DFT results

As3Cd3Pb2Sb3Sn (space group Cm) / PBEsol / E_f: 0.1 eV atom⁻¹
CoPd2Sn4 (space group C2/m), -3% biaxial strain in the (001) plane / r²SCAN / unit cell dimension a: 12.78 angstrom / unit cell dimension b: 3.570 angstrom / c lattice constant: 6.753 angstrom / mass per unit volume: 9.036 g cm⁻³ / mean nearest-neighbour distance: 2.586 angstrom / smallest first-neighbour distance of palladium: 2.642 angstrom
GaK3P2 (space group C2/c) / DD-RSH-CAM / calculated band gap Eg: 2.7 eV
Ca2Cu2O2S2Zn (space group I4/mmm) / HLE17 / calculated direct gap Eg,dir: 2.164 eV
L12 AuNi3 / PBEsol / bulk modulus K: 210 GPa
LuTaSe4 (space group P2/c) / MACE-MPA-0 (machine-learned potential) / E_f: -1.0 eV atom⁻¹
BGa2InP4 (space group P-4m2) / WC / calculated band gap Eg: 0.4 eV
AuCu3-type GdSn3 / PBEsol (remark: not the ground state) / mass per unit volume: 8.491 g cm⁻³ / mean nearest-neighbour distance: 3.286 angstrom / unit cell dimension a: 4.648 angstrom / ⟨d⟩ from the Gd site to its 12 NNs: 3.286 angstrom [lab value: a = 4.67 Å (diffraction)]
ferroelectric perovskite CdO3Ti (space group Pna2_1), -0.75% biaxial strain in the (010) plane / PBEsol / strain energy: 1.150 meV per atom / direction-averaged in-plane stress σip (positive for tension): -2.084 GPa
Fe6GaGe (space group P-6m2), -3% biaxial strain in the (0001) plane, other dimensions held / PBEsol / calculated band gap Eg: 0.0 eV
C5CrSi3Ta (space group P3m1) / PET-OMat-S (machine-learned potential) / lowest ω_opt(Γ) (< 0 if imaginary): 64.17 cm^-1
CdPb3SSe3 (space group Imm2), Imm2 order with 50% unlike pairs / PBEsol / E_f: -0.5 eV atom⁻¹
As4Au3Ca2 (space group P4mm) / PBEsol / calculated band gap Eg: 0.0 eV
Co3FeSi2 (space group Cm), Cm order with 38% unlike pairs / PET-OMat-S (machine-learned potential) / elastic Debye temperature θD: 427.0 K
Ca4CuPdZn2 (space group P-6m2) / r²SCAN+D3(BJ) / bulk modulus K: 32 GPa
Fe3GaZn2 (space group P4/mmm) / LDA (remark: doubtful: it relaxed to a cell whose proportions differ from the given one's by over 8%; without LO-TO splitting) / highest phonon wavenumber at q = 0 (without LO–TO splitting): 285 cm^-1
GeO3Ti (space group Pm-3m) / HSE06+BSE / median energy of optical transitions: 4.915 eV
Na2Rb2SeTe (space group Imma) / PBEsol / mass per unit volume: 3.217 g cm⁻³ / mean nearest-neighbour distance: 3.193 angstrom / unit cell dimension a: 7.585 angstrom / unit cell dimension b: 7.614 angstrom / c lattice constant: 15.14 angstrom / ⟨d⟩ from the Na site to its 10 NNs: 3.524 angstrom
AlCdNi2 (space group P4/mmm) / PBEsol / V/N: 13 Å³/atom
As2SbTe3 (space group P-3m1) / r²SCAN+rVV10 / E_f: 0.0 eV atom⁻¹
Rb2LiSbF6 (space group Fm-3m) / rVV10 / calculated band gap Eg: 4.2 eV
Al6Co4NiRh (space group Imm2), -1% uniaxial strain along [001] / PET-OMat-S (machine-learned potential) / strain energy: 0.790 meV per atom / σ (uniaxial, tension positive): -2.072 GPa
AsSe (space group P2_1/c), +1% uniaxial strain along [010] / MACE-MPA-0+D3(BJ) (machine-learned potential) / V/N: 27 Å³/atom [lab value: unstrained AsSe (P21/c): volume 26.63 Å³/atom (diffraction)]
PbNbO3 (space group Pm-3m), on the lattice of PbTiO3 / r²SCAN / average DOS within approximately ±0.2 eV of the Fermi level: 0.359 states/eV per atom